Computed values

Task: estimate the HSE06 result for HgGa2Se2 (space group R-3m).
Answer: formation enthalpy -0.54 eV atom⁻¹

Task: estimate the PET-OMAD-S (machine-learned potential) result for TiIrRhIn (space group I-4m2) (biaxially strained by +1% in the (001) plane, cell otherwise fixed).
Answer: energy relative to the unstrained structure 4.030 meV per atom and average of the two in-plane principal stresses (tension taken as positive) 4.110 GPa

Experiment gives unstrained CuAlS2 (I-42d) a volume of 18.57 Å³/atom (diffraction).
Q: What does r2SCAN give for CuAlS2 (space group P63/mmc) (+2.4% uniaxial strain along [11-20])?
A: The V/N is 18.8 Å³ per atom.

Q: What does r2SCAN give for Ba2GaSbO6 (space group Fm-3m)?
A: The electron effective mass m* is 0.18 m_0.